Relaxed structures from a DFT study of Mg on Si's site in ZrSiO4 (I41/amd)

They can include metastable forms and reference structures, such as a clean host or a free molecule. Learned potentials proposed many of the starting structures, and made any amorphous part.

A periodic cell (MgO64Si15Zr16, charge -2), relaxed in r2SCAN with forces of up to 0.32 eV/Å left:
96
Lattice="6.6226 -6.6226 5.988 6.6226 6.6226 5.988 -6.6226 -6.6226 5.988" pbc="T T T"
O -1.226 -1.636 2.677
O 1.227 -1.635 2.679
Si 0 -1.65 3.734
Zr 3.255 1.655 3.802
O 3.311 -2.875 4.174
O 3.33 -0.447 4.171
O 0.001 -2.884 4.797
O -0.001 -0.465 4.84
Zr 0 -4.968 5.237
Si 3.312 -1.657 5.241
O -4.503 -4.969 5.641
O 4.504 -4.967 5.64
O -2.083 -4.967 5.684
O 2.084 -4.968 5.683
O 4.547 1.655 5.692
O 2.101 1.656 5.784
O 2.091 -1.657 6.306
O 4.523 -1.64 6.309
Si -3.317 -4.968 6.746
Si 3.318 -4.968 6.746
Zr 0 -1.652 6.721
Zr 6.623 -1.711 6.677
Zr 6.624 5.024 6.681
Si 3.348 1.655 6.784
O 6.621 -6.281 6.941
O 6.625 -3.65 6.939
O 0.001 -6.182 7.148
O 0.001 -3.752 7.148
O 6.622 0.434 7.174
O 6.623 2.878 7.174
O -3.33 -6.194 7.803
O 3.332 -6.193 7.802
O -3.333 -3.742 7.803
O 3.332 -3.742 7.803
O 3.359 0.428 7.844
O 3.359 2.881 7.845
Zr -3.326 -8.267 8.23
Zr 3.327 -8.265 8.235
Si 0.001 -4.967 8.235
Mg 6.624 -4.964 8.234
Zr 3.326 -1.671 8.233
Si 6.623 1.656 8.234
O -1.226 -8.23 8.623
O 1.227 -8.229 8.623
O -1.227 -1.704 8.623
O 1.227 -1.704 8.623
O 5.398 -1.677 8.666
O 7.848 -1.676 8.666
O -1.223 -4.967 9.293
O 1.224 -4.967 9.293
O 5.406 1.655 9.319
O 7.839 1.655 9.32
O 5.308 -4.967 9.527
O 7.938 -4.973 9.528
Si 0 -8.241 9.684
Si 0 -1.693 9.683
Si 6.623 -1.662 9.723
Zr 3.309 1.655 9.748
Zr 9.936 1.655 9.745
Zr 3.371 -4.967 9.791
O 3.312 -9.499 10.162
O 3.295 -7.068 10.16
O 3.294 -2.866 10.158
O 9.95 -2.867 10.159
O 3.313 -0.437 10.162
O 9.933 -0.437 10.162
O 0 -9.488 10.683
O 0.001 -0.447 10.684
O 0 -7.042 10.776
O 0 -2.89 10.776
O 6.625 -2.85 10.826
O 6.623 -0.428 10.785
Zr 0.001 -11.59 11.249
Si 3.312 -8.279 11.228
Zr 0 -4.965 11.227
Zr 6.621 -4.97 11.207
Si 3.312 -1.656 11.228
Si 9.934 -1.656 11.228
O 2.076 -4.968 11.679
O 4.521 -4.968 11.773
O 2.1 -8.261 12.296
O 4.531 -8.281 12.294
O 2.1 -1.673 12.296
O 4.532 -1.655 12.293
O 8.715 -1.655 12.295
O 11.145 -1.674 12.296
Zr 6.622 -1.659 12.706
Si 3.275 -4.968 12.772
O 6.624 -6.203 13.171
O 6.624 -3.731 13.171
O 3.262 -6.194 13.832
O 3.263 -3.741 13.833
Zr 3.298 -8.292 14.221
Si 6.623 -4.967 14.222
O 5.387 -4.967 15.273
O 7.859 -4.967 15.273

A periodic cell (MgO64Si15Zr16), relaxed in r2SCAN with forces of up to 0.19 eV/Å left:
96
Lattice="6.6226 -6.6226 5.988 6.6226 6.6226 5.988 -6.6226 -6.6226 5.988" pbc="T T T"
O -1.26 -1.784 2.742
O 1.182 -1.587 2.688
Si -0.023 -1.661 3.785
Zr 3.378 1.636 3.85
O 3.285 -2.88 4.136
O 3.323 -0.456 4.189
O 0.034 -2.891 4.841
O -0.021 -0.472 4.889
Zr 0.007 -4.96 5.236
Si 3.288 -1.679 5.24
O 4.491 -4.989 5.583
O 2.074 -4.934 5.637
O -2.131 -4.96 5.682
O 4.615 1.662 5.716
O -4.625 -5.052 5.784
O 2.179 1.639 5.851
O 2.086 -1.683 6.342
O 4.512 -1.643 6.29
Zr 6.602 -1.599 6.636
Si 3.305 -4.989 6.691
Si -3.335 -4.989 6.774
O 6.525 -3.577 6.832
Zr -0.005 -1.648 6.782
Si 3.436 1.641 6.829
Zr 6.557 4.991 6.833
O 0.004 -6.16 7.131
O 0.011 -3.727 7.174
O 6.655 0.489 7.153
O 6.642 2.92 7.18
O 6.03 -6.154 7.582
O 3.189 -6.225 7.735
O -3.293 -6.198 7.847
O -3.394 -3.756 7.829
O 3.376 -3.785 7.789
O 3.421 0.417 7.883
O 3.403 2.863 7.885
Zr -3.326 -8.279 8.222
Zr 3.287 -8.304 8.234
Si 0.032 -4.955 8.226
Mg 7.056 -4.622 8.194
Zr 3.313 -1.67 8.241
Si 6.634 1.684 8.24
O -1.238 -8.17 8.586
O 1.208 -8.185 8.582
O 7.834 -1.737 8.64
O 5.391 -1.634 8.625
O -1.218 -1.58 8.704
O 1.215 -1.589 8.721
O 5.458 -5.552 8.861
O 1.271 -4.951 9.283
O -1.164 -4.936 9.312
O 5.427 1.66 9.334
O 7.863 1.667 9.291
Si -0.012 -8.155 9.639
Zr 3.347 -5.033 9.632
O 8.022 -5.041 9.644
Si 6.602 -1.681 9.696
Zr 9.937 1.651 9.68
Si -0.008 -1.56 9.804
Zr 3.323 1.631 9.774
O 3.309 -7.094 10.127
O 3.311 -2.907 10.132
O 9.891 -0.439 10.146
O 3.231 -9.533 10.198
O 9.993 -2.876 10.157
O 3.283 -0.457 10.181
O -0.013 -9.413 10.618
O 6.539 -2.953 10.709
O 0.007 -6.977 10.753
O -0.007 -2.814 10.838
O 6.631 -0.469 10.783
O -0.035 -0.363 10.938
Zr -0.062 -11.412 11.163
Si 3.302 -8.291 11.232
Zr 0.074 -4.898 11.226
Si 3.271 -1.696 11.228
Si 9.921 -1.664 11.222
Zr 6.8 -5.02 11.283
O 4.61 -4.998 11.512
O 2.157 -4.973 11.612
O 4.527 -8.321 12.306
O 2.089 -8.223 12.297
O 2.057 -1.659 12.321
O 4.507 -1.679 12.275
O 8.682 -1.732 12.259
O 11.118 -1.663 12.326
Si 3.41 -4.974 12.646
Zr 6.596 -1.645 12.676
O 6.657 -3.721 13.143
O 6.665 -6.173 13.182
O 3.388 -6.184 13.746
O 3.379 -3.753 13.73
Zr 3.309 -8.279 14.22
Si 6.66 -4.932 14.221
O 5.414 -4.925 15.256
O 7.869 -4.938 15.302

A periodic cell (MgO64Si15Zr16, charge +2), relaxed in r2SCAN with forces of up to 0.24 eV/Å left:
96
Lattice="6.6226 -6.6226 5.988 6.6226 6.6226 5.988 -6.6226 -6.6226 5.988" pbc="T T T"
O 1.197 -1.674 2.701
O -1.243 -1.644 2.678
Si -0.032 -1.627 3.768
Zr 3.405 1.565 3.804
O 3.293 -2.9 4.164
O 3.233 -0.465 4.176
O -0.036 -2.861 4.834
O -0.065 -0.422 4.877
Zr 0.015 -4.954 5.226
Si 3.226 -1.689 5.24
O 4.5 -5.054 5.649
O -2.087 -4.978 5.672
O 2.083 -4.954 5.707
O 4.54 1.612 5.691
O 2.119 1.659 5.66
O -4.57 -4.911 5.791
O 2.027 -1.702 6.33
O 4.441 -1.604 6.299
Zr 6.482 -1.6 6.61
Si -3.271 -5.028 6.748
Si 3.326 -4.977 6.754
Zr -0.032 -1.656 6.773
Si 3.32 1.648 6.766
Zr 6.607 4.914 6.77
O 6.384 -3.599 6.942
O -0.016 -6.165 7.146
O -0.047 -3.727 7.179
O 6.654 0.446 7.171
O 6.607 2.863 7.178
O 6.789 -6.173 7.265
O -3.28 -6.212 7.846
O 3.269 0.437 7.833
O 3.321 2.871 7.82
O 3.343 -6.171 7.867
O -3.4 -3.801 7.861
O 3.361 -3.771 7.85
Mg 7.885 -3.756 7.981
Zr -3.337 -8.325 8.216
Zr 3.293 -8.296 8.241
Si -0.038 -4.955 8.22
Zr 3.276 -1.645 8.252
Si 6.623 1.646 8.257
O -1.249 -8.204 8.609
O 1.206 -8.194 8.617
O 6.472 -5.835 8.562
O 7.811 -1.875 8.66
O -1.23 -1.606 8.713
O 1.199 -1.625 8.701
O 5.359 -1.586 8.65
O 7.648 -5.103 9.348
O -1.236 -4.957 9.316
O 1.174 -4.945 9.31
O 5.398 1.639 9.318
O 7.853 1.658 9.316
Si -0.024 -8.195 9.665
Zr 3.145 -4.972 9.715
Si 6.563 -1.694 9.722
Zr 9.936 1.645 9.735
Zr 3.298 1.657 9.748
Si -0.003 -1.593 9.796
O 3.293 -2.886 10.148
O 9.878 -0.466 10.139
O 3.29 -9.5 10.161
O 3.271 -7.054 10.192
O 9.916 -2.921 10.155
O 3.258 -0.427 10.188
O -0.042 -9.43 10.686
O -0.035 -6.991 10.759
O 6.523 -2.959 10.755
O -0.02 -2.858 10.822
O 6.657 -0.472 10.785
O 0.001 -0.402 10.914
Si 3.284 -1.669 11.233
Si 9.911 -1.689 11.226
Zr -0.062 -11.462 11.279
Si 3.267 -8.296 11.251
Zr -0.001 -4.93 11.265
Zr 6.674 -4.984 11.388
O 4.541 -4.979 11.519
O 2.091 -4.95 11.649
O 2.051 -8.353 12.336
O 4.492 -8.299 12.336
O 2.078 -1.697 12.325
O 4.522 -1.66 12.276
O 8.691 -1.693 12.292
O 11.131 -1.652 12.303
Si 3.356 -4.964 12.673
Zr 6.599 -1.631 12.704
O 6.634 -6.163 13.209
O 6.637 -3.736 13.185
O 3.339 -6.185 13.753
O 3.377 -3.765 13.762
Zr 3.365 -8.203 14.239
Si 6.632 -4.94 14.289
O 5.388 -4.956 15.316
O 7.846 -4.928 15.352

A periodic cell (MgO64Si15Zr16, charge +4), relaxed in r2SCAN with forces of up to 0.54 eV/Å left:
96
Lattice="6.6226 -6.6226 5.988 6.6226 6.6226 5.988 -6.6226 -6.6226 5.988" pbc="T T T"
O 1.183 -1.662 2.69
O -1.241 -1.648 2.688
Si -0.031 -1.648 3.782
Zr 3.476 1.591 3.798
O 3.285 -2.891 4.168
O 3.215 -0.444 4.174
O -0.032 -2.875 4.84
O -0.046 -0.411 4.857
Zr 0.021 -4.973 5.235
Si 3.217 -1.671 5.236
O 4.512 -5.06 5.649
O 2.116 1.656 5.609
O -2.084 -4.996 5.652
O 2.09 -4.966 5.715
O 4.55 1.619 5.693
O -4.593 -4.885 5.855
O 2.026 -1.696 6.332
O 4.44 -1.598 6.292
Zr 6.465 -1.577 6.632
Si -3.245 -5.038 6.745
Si 3.304 1.648 6.743
Si 3.337 -4.977 6.759
Zr -0.027 -1.665 6.776
Zr 6.587 4.865 6.766
O 6.371 -3.63 6.9
O -0.013 -6.172 7.143
O -0.033 -3.729 7.18
O 6.664 0.437 7.175
O 6.614 2.852 7.175
O 6.785 -6.136 7.361
Mg 7.99 -3.709 7.773
O 3.262 0.439 7.817
O 3.301 2.872 7.804
O -3.294 -6.203 7.863
O 3.384 -6.171 7.874
O -3.327 -3.808 7.871
O 3.37 -3.767 7.851
Zr -3.335 -8.311 8.231
Zr 3.281 -8.289 8.246
Si -0.007 -4.96 8.213
Zr 3.271 -1.65 8.254
Si 6.63 1.637 8.259
O -1.255 -8.198 8.614
O 1.201 -8.196 8.621
O 6.424 -5.873 8.61
O 7.816 -1.916 8.652
O -1.22 -1.609 8.721
O 1.2 -1.625 8.71
O 5.367 -1.613 8.65
O 7.346 -4.975 9.221
O -1.192 -4.965 9.327
O 1.195 -4.959 9.308
O 5.401 1.638 9.31
O 7.851 1.658 9.322
Si -0.031 -8.194 9.666
Zr 3.16 -4.97 9.718
Si 6.579 -1.724 9.722
Zr 3.318 1.656 9.73
Zr 9.923 1.651 9.748
Si 0.002 -1.597 9.805
O 9.887 -0.461 10.143
O 3.295 -9.506 10.157
O 3.255 -7.061 10.202
O 3.285 -2.882 10.157
O 9.927 -2.915 10.163
O 3.257 -0.418 10.182
O -0.037 -9.436 10.686
O -0.04 -7.003 10.775
O 6.534 -2.962 10.786
O -0.016 -2.866 10.83
O 6.661 -0.485 10.773
O -0.009 -0.407 10.931
Zr -0.065 -11.464 11.217
Si 3.279 -1.658 11.23
Si 9.911 -1.683 11.23
Si 3.266 -8.305 11.256
Zr 0.019 -4.948 11.266
Zr 6.649 -4.975 11.432
O 4.537 -4.98 11.535
O 2.09 -4.95 11.652
O 2.047 -8.401 12.343
O 4.496 -8.29 12.335
O 2.065 -1.658 12.322
O 4.511 -1.651 12.282
O 8.692 -1.675 12.298
O 11.134 -1.657 12.307
Si 3.347 -4.962 12.682
Zr 6.595 -1.631 12.703
O 6.636 -6.165 13.218
O 6.639 -3.74 13.203
O 3.332 -6.179 13.762
O 3.362 -3.754 13.763
Zr 3.376 -8.198 14.251
Si 6.636 -4.946 14.296
O 5.387 -4.953 15.316
O 7.848 -4.939 15.364

A periodic cell (MgO64Si15Zr16, charge -1, atomic moments summing to 0.8 μB), relaxed in r2SCAN:
96
Lattice="6.6226 -6.6226 5.988 6.6226 6.6226 5.988 -6.6226 -6.6226 5.988" pbc="T T T"
O -1.225 -1.636 2.671
O 1.226 -1.635 2.672
Si 0 -1.652 3.729
Zr 3.294 1.655 3.804
O 3.314 -2.875 4.175
O 3.326 -0.443 4.173
O 0.001 -2.879 4.797
O 0 -0.451 4.824
Zr 0 -4.968 5.24
Si 3.311 -1.657 5.241
O -4.517 -4.968 5.656
O -2.088 -4.967 5.683
O 2.089 -4.967 5.683
O 4.518 -4.967 5.655
O 4.547 1.655 5.69
O 2.104 1.655 5.776
O 2.091 -1.654 6.304
O 4.526 -1.643 6.307
Zr 0 -1.658 6.721
Zr 6.623 -1.674 6.675
Zr 6.624 4.984 6.676
Si -3.316 -4.968 6.75
Si 3.317 -4.967 6.75
Si 3.347 1.655 6.783
O 6.622 -6.281 6.943
O 6.624 -3.653 6.943
O 0.001 -6.183 7.146
O 0.001 -3.751 7.146
O 6.623 0.437 7.173
O 6.623 2.873 7.173
O -3.331 -6.193 7.808
O 3.332 -6.192 7.808
O -3.333 -3.743 7.808
O 3.332 -3.743 7.809
O 3.359 0.429 7.844
O 3.359 2.88 7.844
Zr -3.32 -8.271 8.23
Zr 3.321 -8.27 8.235
Si 0 -4.967 8.231
Mg 6.624 -4.967 8.233
Zr 3.32 -1.665 8.233
Si 6.623 1.655 8.238
O -1.225 -8.23 8.624
O 1.226 -8.23 8.624
O -1.226 -1.704 8.624
O 1.226 -1.704 8.624
O 5.398 -1.676 8.659
O 7.848 -1.676 8.659
O -1.22 -4.968 9.294
O 1.22 -4.968 9.294
O 5.407 1.655 9.322
O 7.839 1.655 9.322
O 5.309 -4.968 9.524
O 7.937 -4.971 9.525
Si 0.001 -8.242 9.685
Si 0 -1.692 9.685
Si 6.623 -1.66 9.717
Zr 3.314 1.656 9.749
Zr 9.931 1.655 9.747
Zr 3.329 -4.967 9.793
O 3.309 -9.499 10.163
O 3.298 -7.065 10.161
O 3.298 -2.869 10.16
O 9.947 -2.869 10.16
O 3.31 -0.436 10.163
O 9.937 -0.436 10.163
O 0 -9.486 10.692
O 0.001 -0.449 10.692
O 0 -7.043 10.778
O 0 -2.891 10.778
O 6.624 -2.862 10.811
O 6.624 -0.433 10.785
Zr 0.001 -11.59 11.217
Si 3.313 -8.28 11.228
Zr 0 -4.966 11.226
Zr 6.622 -4.968 11.241
Si 3.313 -1.655 11.228
Si 9.933 -1.655 11.228
O 2.076 -4.967 11.678
O 4.519 -4.967 11.764
O 2.098 -8.265 12.295
O 4.532 -8.277 12.292
O 2.098 -1.67 12.295
O 4.533 -1.659 12.292
O 8.714 -1.658 12.293
O 11.148 -1.67 12.296
Zr 6.622 -1.653 12.708
Si 3.276 -4.967 12.771
O 6.623 -6.204 13.171
O 6.624 -3.73 13.171
O 3.263 -6.193 13.832
O 3.264 -3.742 13.832
Zr 3.304 -8.287 14.221
Si 6.623 -4.967 14.222
O 5.387 -4.967 15.274
O 7.859 -4.967 15.273

A periodic cell (MgO64Si15Zr16, charge +1, atomic moments summing to 0.9 μB), relaxed in r2SCAN with forces of up to 0.48 eV/Å left:
96
Lattice="6.6226 -6.6226 5.988 6.6226 6.6226 5.988 -6.6226 -6.6226 5.988" pbc="T T T"
O -1.239 -1.718 2.678
O 1.192 -1.594 2.677
Si -0.027 -1.63 3.757
Zr 3.332 1.58 3.882
O 3.272 -2.898 4.147
O 3.306 -0.478 4.194
O 0.016 -2.864 4.822
O -0.087 -0.439 4.865
Zr 0.01 -4.942 5.242
Si 3.259 -1.7 5.244
O 4.495 -4.997 5.625
O -4.575 -5.044 5.733
O 2.078 -4.951 5.687
O -2.108 -4.927 5.711
O 4.587 1.634 5.725
O 2.167 1.643 5.833
O 2.057 -1.683 6.334
O 4.475 -1.661 6.303
Zr 6.542 -1.615 6.603
Si 3.317 -4.973 6.732
Si -3.33 -5.013 6.768
Zr -0.018 -1.645 6.762
Si 3.411 1.646 6.84
Zr 6.599 4.913 6.765
O 6.518 -3.594 6.895
O -0.021 -6.163 7.148
O 6.384 -6.163 7.217
O -0.014 -3.724 7.173
O 6.652 0.443 7.175
O 6.634 2.866 7.181
O 3.295 -6.184 7.824
O -3.549 -3.776 7.836
O 3.366 -3.779 7.843
O -3.275 -6.205 7.852
O 3.383 0.425 7.888
O 3.395 2.873 7.881
Zr -3.33 -8.292 8.22
Zr 3.303 -8.298 8.24
Si -0.041 -4.951 8.225
Mg 7.692 -3.848 8.275
Zr 3.293 -1.652 8.254
Si 6.636 1.645 8.258
O 5.901 -5.685 8.376
O -1.24 -8.205 8.596
O 1.215 -8.182 8.607
O 5.368 -1.604 8.641
O 7.81 -1.849 8.662
O -1.227 -1.623 8.696
O 1.207 -1.623 8.695
O 1.19 -4.955 9.304
O -1.237 -4.923 9.31
O 5.424 1.649 9.344
O 7.869 1.647 9.306
O 7.924 -5.083 9.614
Si -0.017 -8.189 9.651
Zr 3.181 -4.983 9.701
Si 6.562 -1.66 9.721
Zr 9.95 1.651 9.704
Si -0.004 -1.599 9.78
Zr 3.31 1.649 9.788
O 3.287 -2.894 10.147
O 9.886 -0.452 10.132
O 3.252 -9.499 10.185
O 3.329 -7.057 10.154
O 9.947 -2.894 10.154
O 3.287 -0.444 10.187
O -0.022 -9.428 10.659
O -0.031 -6.991 10.749
O 6.528 -2.945 10.722
O -0.004 -2.857 10.818
O 6.647 -0.454 10.792
O -0.01 -0.407 10.892
Zr -0.04 -11.464 11.249
Si 3.288 -8.274 11.241
Si 3.285 -1.677 11.233
Si 9.917 -1.673 11.22
Zr 6.786 -5.002 11.315
Zr 0.016 -4.932 11.251
O 4.575 -4.975 11.488
O 2.12 -4.969 11.635
O 4.506 -8.331 12.328
O 2.07 -8.223 12.309
O 2.074 -1.673 12.32
O 4.523 -1.668 12.275
O 8.693 -1.696 12.282
O 11.131 -1.653 12.303
Si 3.399 -4.964 12.651
Zr 6.601 -1.642 12.701
O 6.645 -6.174 13.193
O 6.651 -3.726 13.165
O 3.385 -6.181 13.742
O 3.383 -3.754 13.739
Zr 3.344 -8.231 14.22
Si 6.649 -4.938 14.253
O 5.409 -4.946 15.294
O 7.868 -4.936 15.315

A periodic cell (MgO64Si15Zr16, charge +3, atomic moments summing to 0.9 μB), relaxed in r2SCAN with forces of up to 0.42 eV/Å left:
96
Lattice="6.6226 -6.6226 5.988 6.6226 6.6226 5.988 -6.6226 -6.6226 5.988" pbc="T T T"
O 1.183 -1.679 2.694
O -1.238 -1.649 2.684
Si -0.032 -1.661 3.782
Zr 3.472 1.591 3.8
O 3.284 -2.893 4.169
O 3.209 -0.445 4.176
O -0.041 -2.88 4.847
O -0.042 -0.413 4.85
Zr 0.02 -4.979 5.231
Si 3.208 -1.674 5.237
O 4.501 -5.064 5.65
O 2.115 1.655 5.613
O -2.091 -5.01 5.651
O 2.084 -4.967 5.72
O 4.548 1.611 5.696
O -4.602 -4.859 5.892
O 2.02 -1.701 6.336
O 4.427 -1.596 6.295
Zr 6.451 -1.613 6.619
Si 3.303 1.645 6.747
Si -3.24 -5.041 6.754
Si 3.331 -4.982 6.763
Zr -0.03 -1.669 6.781
Zr 6.592 4.854 6.769
O 6.348 -3.635 6.924
O -0.014 -6.17 7.141
O -0.045 -3.731 7.186
O 6.671 0.421 7.172
O 6.611 2.838 7.176
O 6.793 -6.141 7.355
Mg 8.01 -3.697 7.71
O 3.254 0.436 7.82
O 3.3 2.866 7.807
O -3.292 -6.209 7.866
O 3.382 -6.173 7.882
O -3.305 -3.811 7.882
O 3.363 -3.772 7.855
Zr -3.338 -8.323 8.228
Zr 3.285 -8.297 8.247
Si -0.011 -4.963 8.215
Zr 3.273 -1.651 8.259
Si 6.627 1.619 8.257
O -1.255 -8.192 8.605
O 1.204 -8.193 8.612
O 6.48 -5.855 8.603
O 7.82 -1.929 8.655
O -1.22 -1.599 8.726
O 1.197 -1.627 8.713
O 5.362 -1.609 8.651
O 7.402 -4.966 9.207
O -1.194 -4.975 9.331
O 1.193 -4.957 9.309
O 5.399 1.626 9.308
O 7.848 1.654 9.323
Si -0.028 -8.191 9.654
Zr 3.155 -4.976 9.722
Si 6.577 -1.73 9.716
Zr 3.315 1.65 9.725
Si 0.002 -1.59 9.814
Zr 9.922 1.647 9.75
O 9.882 -0.464 10.146
O 3.3 -9.516 10.16
O 3.246 -7.069 10.21
O 3.288 -2.886 10.159
O 9.938 -2.918 10.171
O 3.244 -0.421 10.188
O -0.054 -9.428 10.67
O -0.032 -7.004 10.768
O 6.526 -2.966 10.787
O -0.018 -2.869 10.83
O 6.668 -0.492 10.771
O 0 -0.405 10.944
Zr -0.08 -11.439 11.23
Si 3.276 -1.662 11.235
Si 9.914 -1.684 11.236
Si 3.265 -8.318 11.26
Zr 0.017 -4.957 11.27
Zr 6.652 -4.976 11.432
O 4.537 -4.987 11.538
O 2.091 -4.949 11.654
O 4.494 -8.288 12.341
O 2.068 -1.682 12.331
O 4.51 -1.651 12.284
O 8.695 -1.683 12.301
O 11.136 -1.655 12.313
O 2.049 -8.436 12.35
Si 3.347 -4.968 12.687
Zr 6.599 -1.63 12.698
O 6.638 -6.165 13.218
O 6.641 -3.744 13.202
O 3.324 -6.188 13.763
O 3.369 -3.766 13.771
Zr 3.376 -8.202 14.261
Si 6.637 -4.947 14.302
O 5.383 -4.957 15.316
O 7.847 -4.934 15.371

A periodic cell (MgO64Si15Zr16, charge +2), relaxed in r2SCAN with forces of up to 0.35 eV/Å left:
96
Lattice="6.6226 -6.6226 5.988 6.6226 6.6226 5.988 -6.6226 -6.6226 5.988" pbc="T T T"
O -1.236 -1.667 2.666
O 1.2 -1.65 2.706
Si -0.036 -1.643 3.766
Zr 3.409 1.54 3.79
O 3.28 -2.908 4.157
O 3.291 -0.48 4.177
O -0.018 -2.877 4.828
O -0.12 -0.453 4.889
Zr 0.003 -4.945 5.246
Si 3.25 -1.703 5.242
O -4.542 -5.019 5.671
O 2.091 -4.972 5.704
O 4.529 -5.015 5.667
O -2.097 -4.912 5.722
O 2.113 1.638 5.662
O 4.539 1.633 5.683
O 2.037 -1.686 6.32
O 4.464 -1.657 6.302
Zr 6.534 -1.609 6.61
Si -3.343 -5.004 6.748
Si 3.335 -4.978 6.75
Zr -0.028 -1.661 6.775
Si 3.321 1.647 6.761
Zr 6.606 4.91 6.764
O 6.57 -3.595 6.971
O -0.017 -6.164 7.164
O -0.008 -3.725 7.178
O 6.63 0.456 7.161
O 6.62 2.866 7.189
O 6.76 -6.177 7.256
O -3.267 -6.206 7.834
O 3.285 0.434 7.826
O 3.317 2.871 7.814
O 3.357 -6.176 7.858
O -3.597 -3.801 7.862
O 3.357 -3.774 7.853
Zr -3.338 -8.321 8.219
Zr 3.3 -8.3 8.235
Si -0.032 -4.946 8.225
Zr 3.274 -1.643 8.24
Si 6.624 1.642 8.263
Mg 7.689 -3.678 8.447
O 6.45 -5.765 8.521
O -1.242 -8.212 8.607
O 1.208 -8.188 8.623
O 5.348 -1.569 8.632
O 7.8 -1.713 8.653
O -1.241 -1.635 8.709
O 1.192 -1.61 8.698
O 1.173 -4.952 9.319
O -1.243 -4.916 9.301
O 5.404 1.636 9.335
O 7.852 1.628 9.322
O 7.715 -5.312 9.429
Si -0.024 -8.191 9.672
Zr 3.147 -4.974 9.709
Si 6.536 -1.631 9.712
Zr 9.947 1.639 9.739
Si -0.014 -1.59 9.792
Zr 3.295 1.651 9.755
O 3.28 -2.891 10.144
O 9.849 -2.93 10.134
O 9.901 -0.47 10.136
O 3.278 -9.491 10.154
O 3.324 -7.047 10.168
O 3.294 -0.441 10.174
O 6.584 -3.047 10.542
O -0.034 -9.425 10.693
O -0.048 -6.981 10.752
O -0.008 -2.855 10.824
O 6.605 -0.483 10.834
O -0.015 -0.399 10.909
Si 3.287 -8.279 11.235
Si 3.293 -1.674 11.228
Si 9.898 -1.699 11.212
Zr -0.013 -11.449 11.292
Zr -0.002 -4.929 11.272
Zr 6.668 -5.029 11.384
O 4.541 -4.966 11.516
O 2.092 -4.962 11.65
O 4.497 -8.34 12.336
O 2.068 -8.239 12.303
O 2.088 -1.679 12.324
O 4.542 -1.701 12.262
O 8.676 -1.69 12.281
O 11.122 -1.683 12.288
Si 3.357 -4.96 12.673
Zr 6.603 -1.617 12.736
O 6.629 -3.731 13.147
O 6.614 -6.162 13.211
O 3.368 -6.178 13.755
O 3.363 -3.76 13.76
Zr 3.342 -8.209 14.21
Si 6.623 -4.922 14.276
O 5.392 -4.929 15.315
O 7.848 -4.91 15.319

A periodic cell (MgO64Si15Zr16, charge +2), relaxed in r2SCAN with forces of up to 0.38 eV/Å left:
96
Lattice="6.6226 -6.6226 5.988 6.6226 6.6226 5.988 -6.6226 -6.6226 5.988" pbc="T T T"
O -1.238 -1.673 2.67
O 1.196 -1.649 2.701
Si -0.035 -1.639 3.767
Zr 3.399 1.544 3.803
O 3.279 -2.91 4.159
O 3.279 -0.481 4.181
O -0.014 -2.872 4.831
O -0.108 -0.444 4.883
Zr 0.007 -4.949 5.244
Si 3.245 -1.705 5.244
O -4.554 -5.019 5.697
O 2.092 -4.976 5.705
O 4.524 -5.023 5.663
O -2.095 -4.927 5.711
O 2.12 1.642 5.682
O 4.543 1.621 5.689
O 2.037 -1.69 6.325
O 4.461 -1.656 6.302
Zr 6.522 -1.611 6.606
Si -3.329 -5.015 6.746
Si 3.335 -4.982 6.752
Zr -0.029 -1.662 6.775
Si 3.331 1.643 6.772
Zr 6.605 4.89 6.765
O 6.527 -3.605 6.95
O -0.024 -6.17 7.157
O -0.012 -3.729 7.178
O 6.635 0.443 7.168
O 6.619 2.853 7.186
O 6.72 -6.178 7.261
O -3.279 -6.208 7.842
O 3.294 0.429 7.835
O 3.327 2.866 7.825
O 3.365 -6.179 7.861
O -3.554 -3.8 7.851
O 3.355 -3.778 7.854
Zr -3.336 -8.322 8.217
Zr 3.298 -8.304 8.238
Si -0.037 -4.956 8.222
Zr 3.276 -1.65 8.248
Mg 7.742 -3.706 8.331
Si 6.625 1.633 8.265
O 6.416 -5.772 8.504
O -1.246 -8.217 8.606
O 1.208 -8.186 8.616
O 5.353 -1.596 8.64
O 7.804 -1.767 8.668
O -1.237 -1.635 8.71
O 1.195 -1.619 8.701
O 1.171 -4.965 9.316
O -1.244 -4.927 9.303
O 5.404 1.637 9.334
O 7.856 1.633 9.32
O 7.724 -5.234 9.453
Si -0.024 -8.197 9.663
Zr 3.144 -4.977 9.712
Si 6.542 -1.647 9.724
Zr 9.945 1.636 9.736
Si -0.011 -1.597 9.794
Zr 3.299 1.647 9.763
O 9.874 -2.93 10.141
O 9.9 -0.472 10.138
O 3.271 -9.497 10.161
O 3.313 -7.053 10.173
O 3.28 -2.896 10.151
O 3.288 -0.445 10.176
O -0.025 -9.432 10.683
O 6.559 -2.99 10.662
O -0.051 -6.991 10.752
O -0.01 -2.866 10.822
O 6.615 -0.467 10.817
O -0.016 -0.41 10.914
Si 3.281 -8.285 11.241
Si 3.287 -1.676 11.231
Si 9.905 -1.7 11.217
Zr -0.021 -11.458 11.273
Zr -0.002 -4.941 11.268
Zr 6.675 -5.015 11.389
O 4.541 -4.972 11.515
O 2.09 -4.967 11.651
O 2.063 -8.258 12.314
O 4.497 -8.335 12.335
O 2.079 -1.684 12.323
O 4.528 -1.685 12.271
O 8.684 -1.69 12.285
O 11.127 -1.682 12.294
Si 3.358 -4.964 12.673
Zr 6.599 -1.631 12.717
O 6.618 -6.169 13.209
O 6.632 -3.737 13.166
O 3.365 -6.182 13.756
O 3.364 -3.762 13.759
Zr 3.351 -8.209 14.217
Si 6.626 -4.936 14.279
O 5.393 -4.941 15.316
O 7.85 -4.927 15.324
